First-principles data

crystal	symmetry	system	theory	remark	result	experiment
PtTi2HfS8	C2/m, No. 12	-	DFT-PBEsol	-	ρ 5.168 g/cm^3; ⟨d_NN⟩ 2.417 angstrom; lattice constant a 11.87 angstrom; b lattice parameter 6.843 angstrom; unit-cell parameter c 6.934 angstrom; β angle of the conventional unit cell 124.1 deg	-
SiGe	P63mc	-0.5% biaxial strain in the (10-10) plane	PET-MAD-S 1.6 (machine-learned potential)	-	total energy per atom referenced to zero strain 0.467 meV per atom; mean in-plane stress (negative in compression) -0.776 GPa	-
B2 CuPd	-	-1% equibiaxial strain in (111)	PET-OMAD-S (machine-learned potential)	-	lowest optical-branch frequency at the BZ center (negative for an imaginary mode) 215.4 1/cm	-
SnBaSc2O6	R3, No. 146	-	HSE06+BSE	-	n(589 nm) with excitonic effects 2.132	-
VCu2TeS3	Cm, No. 8	-	revTPSS	-	density of states within about 0.2 eV of the Fermi energy 0.558 states/eV per atom	-
IrLaH6	R-3m, No. 166	+2.4% equibiaxial strain in (11-20)	DFT-PBEsol	-	cell volume per atom 9 Å³/atom	-
Cu2Mg2Ca3As4	P-3m1, No. 164	-	DFT-HSE06	-	cell volume per atom 21 Å³/atom	-
Al4InNAs4	Imm2	-	DFT-r2SCAN	-	mean shortest distance from Al to any other atom 2.158 angstrom	-
delafossite GaCuO2	R-3m, No. 166	7.5 GPa	DFT-HSE06	-	calculated VBM–CBM gap 2.6 eV	GaCuO2 (R-3m) at ambient pressure: band gap = 2.55 eV (powder, optical absorption)
Al2Te3	Imm2, No. 44	-	DFT-PBEsol	without LO-TO splitting	highest phonon wavenumber at q = 0 (without LO–TO splitting) 347 1/cm	-
Cd2CaSr	Fm-3m, No. 225	-	r²SCAN+SOC	-	density of states within about 0.2 eV of the Fermi energy 0.659 states/eV per atom; average Fermi velocity 6.502 10⁵ m/s	-
ZnTiSc2N	P4/mmm, No. 123	-	DFT (LDA)	-	density of states within about 0.2 eV of the Fermi energy 0.532 states/eV per atom	-
Ga3In2As2Sb3	Imm2, No. 44	-	DFT-PBEsol	-	E_form -0.1 eV per atom	-
Y2CuO2	I4/mmm	on the lattice of Y2AuO2	DFT-r2SCAN	-	calculated VBM–CBM gap 0.0 eV	-
Sr2RuGa	R3m	-	rev-vdW-DF2	-	density of states within about 0.2 eV of the Fermi energy 0.840 states/eV per atom; average Fermi velocity 3.516 10⁵ m/s	-
Ba2Fe2Rh2As3P	C2	-	DFT-PBEsol	-	bulk elastic modulus 89 GPa	-
CuTaAl6	P4/mmm	-	EAM (force field)	-	lowest optical-branch frequency at the BZ center (negative for an imaginary mode) 89.71 1/cm	-
Zn3TeS2	I212121, No. 24	-	Stillinger-Weber (force field)	-	cell volume per atom 21 Å³/atom	-
ZnIn5	Cmmm, No. 65	-	r²SCAN+SOC	doubtful: it includes the strain energy of another functional's geometry	E_form 0.1 eV per atom	-
ZnMg3Ge4As8	P1, No. 1	-	rev-vdW-DF2	doubtful: it includes the strain energy of another functional's geometry	mixing enthalpy with respect to Pna21 ZnGeAs2 and Pna21 MgGeAs2 4.998 meV per atom	-
AgK2LiO2	I4/mmm, No. 139	-	v2-sregTM	-	direction-averaged hole mass m_h (harmonic mean) 1.982 m₀	-
Cu2PtNiSr4P4	Imm2, No. 44	+1% equibiaxial strain in (001)	MACE-MPA-0 (machine-learned potential)	-	lowest optical-branch frequency at the BZ center (negative for an imaginary mode) 65.32 1/cm	-
CuNiRhZr	Pmmm, No. 47	-	DFT-HSE06	-	bulk elastic modulus 181 GPa	-
CdBe2Se3	Cc, No. 9	-	HISS	-	bulk elastic modulus 71 GPa	-